First-principles data

Ba3ClInS4 (I4/mcm) by hybrid DFT (HSE06) → mean atomic volume 28.4 Å³/atom [measured: volume 27.93 Å³/atom (296 K, diffraction)]
Fe2SiO4 (Pnma) by vdW-DF-cx → mean atomic volume 10.5 Å³/atom [measured: volume 11.01 Å³/atom (diffraction)]
L12 FePd3 (Pm-3m) by PET-OMat (a learned potential that was trained on PBE), at its own relaxed structure and not DFT's → mean atomic volume 14.7 Å³/atom
CsYHgSe3 (Cmcm) by r2SCAN0 → mean atomic volume 31.7 Å³/atom [measured: volume 30.65 Å³/atom (153 K, diffraction)]
Magnéli phase O29W10 by DFT (r2SCAN) → mean atomic volume 13.8 Å³/atom [measured: volume 13.67 Å³/atom (diffraction)]
Cs2P2Se6Sn (P2_1/c) by optB86b-vdW → mean atomic volume 32.5 Å³/atom [measured: volume 32.97 Å³/atom (293 K, diffraction)]
α-tantalum hemicarbide (P-3m1) by r2SCAN+D3 → mean atomic volume 13.7 Å³/atom [measured: volume 13.77 Å³/atom (293 K, diffraction)]
LaRh (Cmcm) by PET-MAD (a learned potential that was trained on r2SCAN), at its own relaxed structure and not DFT's → mean atomic volume 22.9 Å³/atom
hcp Zn (P63/mmc) by r2SCAN+D4 → mean atomic volume 14.1 Å³/atom [measured: volume 15.21 Å³/atom (diffraction)]
Tl6SeI4 (thallium selenoiodide) (P4/mnc) by DFT (LDA) → mean atomic volume 33.4 Å³/atom [measured: volume 37.04 Å³/atom (diffraction)]
P2Se5 (phosphorus pentaselenide) (P2_1/c) by DFT (LDA) → mean atomic volume 23.3 Å³/atom [measured: volume 26.97 Å³/atom (295 K, diffraction)]
olivine-type cadmium orthogermanate (Pnma) by MS2 → mean atomic volume 13.7 Å³/atom [measured: volume 13.54 Å³/atom (diffraction)]
C49 zirconium disilicide by SCAN → mean atomic volume 16.7 Å³/atom [measured: volume 16.71 Å³/atom (diffraction)]
Ca(OH)2 (P-3m1) by DFT-PBEsol → mean atomic volume 10.5 Å³/atom [measured: volume 10.96 Å³/atom (diffraction)]
B12Ga3IK3S12Sm (P6_322) by RPBE → mean atomic volume 22.5 Å³/atom [measured: volume 21.05 Å³/atom (293 K, diffraction)]
B10Ba2O17 (P-1) by rev-vdW-DF2 → mean atomic volume 10.7 Å³/atom [measured: volume 10.64 Å³/atom (296 K, diffraction)]
LuPd3 (Pm-3m) by MACE-MPA-0 (a learned potential that was trained on PBE), at its own relaxed structure and not DFT's → mean atomic volume 17.4 Å³/atom [measured: volume 16.43 Å³/atom (diffraction)]
MgSe4SnSr (Fdd2) by DFT-PBE → mean atomic volume 29.8 Å³/atom [measured: volume 28.47 Å³/atom (293 K, diffraction)]
LaRu4Sb12 (Im-3) by DFT-PBE → mean atomic volume 24.4 Å³/atom
rutile-type cobalt fluoride by DFT (r2SCAN) → mean atomic volume 11.6 Å³/atom [measured: volume 11.68 Å³/atom (diffraction)]
C15 Fe2Lu by revPBE → mean atomic volume 15.6 Å³/atom
hexagonal GePd2 (P-62m) by revPBE+D3 → mean atomic volume 14.5 Å³/atom
BLiO3Sr (P2_1/c) by optB88-vdW → mean atomic volume 11.8 Å³/atom [measured: volume 11.64 Å³/atom (diffraction)]
ICl (P21/c) by r2SCANh → mean atomic volume 37.3 Å³/atom [measured: volume 35.72 Å³/atom (diffraction)]